Calculated properties

formula  symmetry  system  experimental value  method  remark  calculated band gap [eV]
YScAlN₃  P3m1, No. 156  -  -  WC  -  0.31
zinc-blende BeS  F-43m  +1.5% uniaxial strain along [001], other dimensions held  unstrained BeS (F-43m): band gap 5.5 eV  GGA-PBEsol  -  2.88
NaLiNb2O6  R3  -  -  r²SCAN  -  3.72
Sc₃InAlN₅  Cm, No. 8  biaxial ε_∥ = +1.2%, (100) plane  -  GGA-PBE  -  0.96
Mg₄ZrGeO₈  C2/m, No. 12  -  -  LAK  -  3.62
Na₈InHg₃Pb₄  P6̄m2, No. 187  biaxial ε_∥ = -1.5%, (0001) plane  -  GGA-PBE  -  0.00
B1 ZnO  -  biaxial ε_∥ = -1%, (001) plane  unstrained ZnO (phase not stated): band gap 3.35 eV (bulk literature value)  GW (G₀W₀@PBE)  -  2.14
γ-GaSe  -  biaxial ε_∥ = -0.8%, (0001) plane  unstrained GaSe (R3m): band gap 2.1 eV (Photoluminescence)  HSE06@PBE  doubtful: the step to a band edge, which was taken from another method's bands, may not hold here  1.61
CrVO₄  Cmmm, No. 65  -  CrVO4 (phase II): band gap 2.6 eV  LDA  -  0.00
K₃RbSeTe₄  Imm2, No. 44  -  -  HSE  -  1.18
fluorite-type BaF₂  -  -  band gap 10.6 eV (probably a direct gap, at 298 K, by two-photon absorption)  PBE0@PBE  -  9.65
Ni₂NH  P4̄m2, No. 115  -  -  LDA  -  0.00
Nb₄VN₅  I4/mmm, No. 139  biaxial ε_∥ = +1%, (100) plane  -  GGA-PBEsol  -  0.00
RuCo₂Pt₂Si₁₀  I4mm, No. 107  at 12 GPa  -  revTPSS  -  0.00
NaSeH  Pbcm, No. 57  -  -  GGA-PBEsol  -  2.20
Ga3InO6  Cm  at 5 GPa  (In0.25Ga0.75)2O3 (alloy): band gap 4.55 eV (film)  WC  -  1.81
KLaSn₂O₆  P4/mmm, No. 123  -  -  r²SCAN  -  2.26
PdCr₂RuP₄  P3̄m1, No. 164  -  -  GGA-PBE  -  0.00
Ba2ZrTiO6  P4mm  -3% biaxial strain in the (110) plane  unstrained Ba2ZrTiO6 (alloy, Pm-3m): band gap 3.3 eV (diffuse reflectance)  GW (G₀W₀@PBE)  -  4.09
greenockite (CdS)  -  under uniaxial strain of -2.4% in the [0001] direction  unstrained CdS (P63mc): band gap 2.4 eV (bulk)  GGA-PBE  -  1.26
Hf3Si3N8  C2  -  -  GLLB-SC  -  3.65
orthorhombic tridymite (SiO2)  C2221  +2.4% uniaxial strain along [100]  unstrained SiO2 (amorphous, fused silica): band gap 8.9 eV  HSE06@PBE  -  7.23
AuInCl₄  C2/m, No. 12  at 0.5 GPa  -  GW (G₀W₀@PBE)  -  2.38
arsenopyrite FeAsS  -  biaxial ε_∥ = -0.75%, (001) plane  unstrained FeAsS (P21/c): band gap 0.78 eV  AM05  -  0.76